{"compound": "InGaTlSb3", "space_group": "Cc", "method": "PBEsol", "volume per atom [Å^3/atom]": 33}
{"compound": "beta-TeO3", "system": "+1.6% biaxial strain in the (10-10) plane, other dimensions held", "experiment": "unstrained TeO3 (R-3c): band gap = 3.1 eV (reanalysis of a published diffuse reflectance spectrum)", "method": "HSE06", "calculated bandgap [eV]": 2.6}
{"compound": "ScNbRu4", "space_group": "F-43m", "method": "r2SCAN", "near-Fermi-level density of states (DOS, window half-width ≈ 0.2 eV) [states/eV per atom]": 1.079}
{"compound": "LiIrO2", "space_group": "R-3m", "method": "HSE06", "calculated bandgap [eV]": 3.4}
{"compound": "InGaPAs", "space_group": "Pmc21", "method": "r2SCAN", "E_f [eV atom⁻¹]": -0.4}
{"compound": "CsKCa2P2", "space_group": "P4mm", "method": "PET-OMAD-S+D3(BJ) (machine-learned potential)", "lowest optical-branch frequency at the BZ center (negative for an imaginary mode) [1/cm]": 56.29}
{"compound": "CsRbH2Te2", "space_group": "Pm", "method": "PBEsol", "lowest optical-branch frequency at the BZ center (negative for an imaginary mode) [1/cm]": 15.58, "relative permittivity εr (electronic contribution, averaged over directions)": 3.573, "orientationally averaged refractive index in the long-wavelength limit": 1.890}
{"compound": "Sn3Si5GeC3", "space_group": "Cm", "system": "-3% biaxial strain in the (001) plane", "method": "r2SCAN", "a-axis lattice constant [Å]": 6.234, "lattice parameter b [Å]": 10.80, "lattice constant c [Å]": 6.534, "density ρ [g cm⁻³]": 4.820, "mean nearest-neighbour distance [Å]": 2.076, "shortest center-to-vertex distance in the C coordination polyhedron [Å]": 1.888}
{"compound": "BaSrZn", "space_group": "F-43m", "method": "PET-MAD-S 1.6 (machine-learned potential)", "lowest optical-branch frequency at the BZ center (negative for an imaginary mode) [1/cm]": 86.60}
{"compound": "RbCsPtF6", "space_group": "P312", "method": "HSE06", "E_f [eV atom⁻¹]": -2.2}
{"compound": "In2Ge2S7", "space_group": "C2/m", "method": "PBEsol", "lowest optical-branch frequency at the BZ center (negative for an imaginary mode) [1/cm]": -189.1}
{"compound": "PdNi5", "space_group": "Cmmm", "method": "r2SCAN", "remark": "without LO-TO splitting", "top zone-centre optical mode [1/cm]": 281}
{"compound": "RhSn2", "space_group": "I4/mcm", "experiment": "a = 6.4, c = 5.64 Å (C16, above 500 C form); RhSn2 (CoGe2 type): density = 9.39 g/cm³ (low-temperature form)", "method": "PBEsol", "a-axis lattice constant [Å]": 6.402, "lattice constant c [Å]": 5.673, "density ρ [g cm⁻³]": 9.723, "mean nearest-neighbour distance [Å]": 2.786, "mean interatomic distance between tin and its 15 nearest neighbouring atoms [Å]": 3.215}
{"compound": "MgTe", "space_group": "R-3m", "experiment": "MgTe (P63mc): volume = 33.00 Å³/atom (diffraction)", "method": "PET-OMat-S+D3(BJ) (machine-learned potential)", "volume per atom [Å^3/atom]": 32}
{"compound": "Mg2TaPt3", "space_group": "P4/mmm", "method": "MACE-MPA-0 (machine-learned potential)", "remark": "without LO-TO splitting", "top zone-centre optical mode [1/cm]": 278}
{"compound": "In6BAs7", "space_group": "R3m", "method": "r2SCAN", "E_f [eV atom⁻¹]": -0.2}
{"compound": "anatase TiO2", "space_group": "I41/amd", "system": "+0.8% uniaxial strain along [001]", "experiment": "unstrained TiO2 (I41/amd): volume = 11.35 Å³/atom (298 K, diffraction)", "method": "LDA", "volume per atom [Å^3/atom]": 11}
{"compound": "AgInAu2", "space_group": "Pmm2", "method": "HSE06", "calculated bandgap [eV]": 0.0}
{"compound": "Hf4RhIn", "space_group": "P4/mmm", "method": "PET-MAD-S 1.6 (machine-learned potential)", "arithmetic mean of the Voigt and Reuss shear moduli [GPa]": 43.87, "Hill-averaged Young's modulus [GPa]": 115.4, "c11 [GPa]": 164.5, "c12 [GPa]": 57.25, "c13 [GPa]": 94.19, "c33 [GPa]": 116.9}
{"compound": "Cu2MnGeSe3Te", "space_group": "Cm", "method": "PBEsol", "lowest optical-branch frequency at the BZ center (negative for an imaginary mode) [1/cm]": 49.73}
{"compound": "Sc2Te3", "space_group": "R-3c", "method": "PBEsol", "B0 [GPa]": 52}
{"compound": "antiperovskite La3AlN", "method": "r2SCAN", "remark": "without LO-TO splitting", "top zone-centre optical mode [1/cm]": 303}
{"compound": "Ti3C2Ta", "space_group": "P63/mmc", "method": "HISS", "lowest optical-branch frequency at the BZ center (negative for an imaginary mode) [1/cm]": 23.90}
{"compound": "Ba2Cu2CoO2Se2", "space_group": "I4/mmm", "method": "PET-OMat-S (machine-learned potential)", "lowest optical-branch frequency at the BZ center (negative for an imaginary mode) [1/cm]": 25.07}